tetragonal AlPO4 (aluminium phosphate) (space group I-4) was studied in DFT-PBEsol, where its calculated Eg (direct) equals 5.761 eV.
γ-lithium orthovanadate was studied in TPSS, where its calculated Eg (direct) equals 4.135 eV. Measurements on Li3VO4 (Pmn21) find an optical gap of 3.87 eV (single crystal, UV-visible transmission edge).
tetragonal InGa2P3 (space group I-4m2) (ε_[100] = -2.4%, uniaxial) was studied in HSE06@PBE, where its calculated Eg (direct) equals 1.890 eV.
MgCdSe2 (space group P3m1) (+1.5% biaxial strain in the (11-20) plane, other dimensions held) was studied in PBE+D4, where its calculated Eg (direct) equals 1.190 eV.
Within GW (G0W0@PBEsol), rhombohedral La2WO6 (space group R-3) is found to have a calculated Eg (direct) of 4.787 eV.
Within WC, trigonal GeSi5 (space group P3m1) is found to have a calculated Eg (direct) of 1.367 eV.
Pb2OS (space group P-4m2) was studied in rev-vdW-DF2, where its calculated Eg (direct) equals 0.417 eV.
tetragonal Ga3B2N5 (space group I-4m2) was studied in PBE0, where its calculated Eg (direct) equals 5.053 eV.
orthorhombic SnTeO4 (space group Cmmm) was studied in PBE+D3(BJ), where its calculated Eg (direct) equals 1.635 eV.
Within DFT (LDA), In2AlP2As (space group Cm) (+2% uniaxial strain along [010]) is found to have a calculated Eg (direct) of 1.004 eV.
brookite TiO2 (space group Pbca) (-2% uniaxial strain along [001]) was studied in DFT-HSE06, where its calculated Eg (direct) equals 3.766 eV. As measured, unstrained TiO2 (brookite, Pbca) has a band gap of 3.0 eV.
Within GW (G0W0@PBE), SiGe (space group Ama2) (+4.5% shear strain between [001] and [010]) is found to have a calculated Eg (direct) of 0.426 eV.